Calculated properties

| formula | space group | system | method | volume per atom [A^3/atom] | experiment |
|---|---|---|---|---|---|
| rhombohedral Ga5B2N7 | R3m | - | PET-OMat-S (machine-learned potential) | 10 | - |
| tetragonal Li2PtF6 (lithium hexafluoroplatinate(IV)) | P42/mnm | +3% equibiaxial strain in (001) | PBE | 12 | unstrained Li2PtF6 (P42/mnm): volume 10.93 Å³/atom (150 K, diffraction) |